We ran DFT (PBE) on a (111) film of Ag3In (about 10 Å thick, with Sn for the outermost In) and found that its vacuum work function is 4.35 eV. We ran BLYP on the orthorhombic Li2Mg (100) surface (Cmcm, #63) (thickness t = 7.3 Å) and found that its vacuum work function is 2.41 eV. We ran DFT (PBE) on the (10-10) surface of Zr2VN3 (P-3m1) (8.1 Å film) (remark: doubtful) and found that its vacuum work function is 2.86 eV. When the hexagonal HfZrC2 (11-20) surface (P-6m2, #187) (thickness t = 10.0 Å) is calculated with DFT (r2SCAN), the vacuum work function is 3.53 eV. We ran DFT (r2SCAN) on the monoclinic ZrTi4N5 (100) surface (C2/m, #12) (thickness t = 8.8 Å) and found that its vacuum work function is 3.84 eV. We ran vdW-DF-C09 on the L12 Pt3Cd (111) surface (thickness t = 9.2 Å) and found that its vacuum work function is 5.03 eV. We ran optB86b-vdW on a sheet of monoclinic HfZrTaSe6 (Cm, #8) (2 ML) and found that its vacuum work function is 5.12 eV. When the monoclinic Mn2Fe3 (100) surface (C2/m, #12) (thickness t = 6.9 Å) is calculated with revPBE (remark: doubtful), the vacuum work function is 4.20 eV. When the hcp potassium (0001) surface (thickness t = 3.9 Å) is calculated with PBE+D3(BJ) (remark: doubtful: the k-mesh, or the interpolation on it, may be too coarse), the vacuum work function is 2.51 eV. Experimentally, K (bcc, Im-3m) has a work function of 2.22 eV (photoelectric). We ran DFT (PBE) on the FeB-type titanium monosilicide (010) surface (thickness t = 11.0 Å) and found that its vacuum work function is 3.93 eV. When the neutral point defect V_In (next to 1 In, 1 S and 2 Te) in a sheet of In4TeSeS2 (cell size N_atoms = 32) is calculated with PBE+D3(BJ) (remark: doubtful), the vacuum work function is 5.35 eV. When the (010) surface plane of orthorhombic iron diantimonide (FeSb2) (Pnnm, #58) (thickness t = 9.8 Å) is calculated with WC, the vacuum work function is 4.67 eV. When the monoclinic Ti5NbN6 (100) surface (C2/m, #12) (thickness t = 19.1 Å) is calculated with rev-vdW-DF2, the vacuum work function is 3.40 eV. We ran DFT-LDA on the (111) surface plane of silver (Ag) (thickness t = 7.2 Å) and found that its vacuum work function is 4.85 eV. Measurements on it find a work function of 4.46 eV ((111) face). When the (11-20) surface of CrMo3C2N2 (P-6m2) (7.1 Å film) is calculated with DFT (PBEsol) (remark: doubtful), the vacuum work function is 4.11 eV. We ran DFT-LDA on a sheet of TiSnS2Se2 (Pm) (4 layers) (remark: doubtful) and found that its vacuum work function is 6.18 eV. When a sheet of 4Hb-tantalum diselenide (P63/mmc, #194) (3 ML) is calculated with DFT-LDA, the vacuum work function is 5.01 eV. We ran revPBE on a (001) film of HfNi4As2 (thickness: approx. 8 Å, indexing: ordered cell) and found that its vacuum work function is 4.27 eV. We ran DFT (PBEsol) on the AlB2-type yttrium disilicide (11-20) surface (thickness t = 10.2 Å) and found that its vacuum work function is 3.85 eV. Experiment gives YSi2 (phase not stated) a work function of 3 eV. We ran DFT (PBEsol) on a neutral S vacancy (6-fold site) in a sheet of LiTa2S4 (28-atom cell) (remark: doubtful) and found that its vacuum work function is 5.47 eV. When a sheet of CoSO (P3m1) (1 layer) is calculated with DFT-LDA (remark: doubtful), the vacuum work function is 5.41 eV. We ran DFT (PBE) on a sheet of Fe2SeS (remark: doubtful) and found that its vacuum work function is 4.60 eV. When the orthorhombic CoNiGe2 (010) surface (Pmc21, #26) (thickness t = 6.0 Å) is calculated with rev-vdW-DF2, the vacuum work function is 4.60 eV. We ran DFT (PBEsol) on the orthorhombic TaNb (010) surface (Cmmm, #65) (thickness t = 4.6 Å) and found that its vacuum work function is 4.60 eV. When the (110) surface of HfTi2Fe (P4/mmm) (4.2 Å film) is calculated with DFT (PBE) (remark: doubtful), the vacuum work function is 3.98 eV. We ran DFT (PBEsol) on the monoclinic Pd2GeSi (100) surface (P21, #4) (thickness t = 4.9 Å) and found that its vacuum work function is 4.62 eV. We ran DFT (PBEsol) on the monoclinic Rh3Te4 (001) surface (C2/m, #12) (thickness t = 11.9 Å) and found that its vacuum work function is 4.77 eV. When a sheet of trigonal HfSTe (P3m1, #156) (2 ML) is calculated with DFT (PBE) (remark: doubtful), the vacuum work function is 4.53 eV. When the rhombohedral AgAl (11-20) surface (R-3m, #166) (thickness t = 5.8 Å) is calculated with optB88-vdW, the vacuum work function is 4.21 eV. When the (010) surface of TaTiSi2 (Pmc21) (5.0 Å film) is calculated with DFT (PBEsol), the vacuum work function is 4.49 eV. When the hexagonal Ni2SbAs (11-20) surface (P-6m2, #187) (thickness t = 5.6 Å) is calculated with DFT (r2SCAN), the vacuum work function is 4.77 eV. When the orthorhombic TiTaAl2 (110) surface (Pmmm, #47) (thickness t = 9.3 Å) is calculated with DFT (r2SCAN), the vacuum work function is 4.56 eV.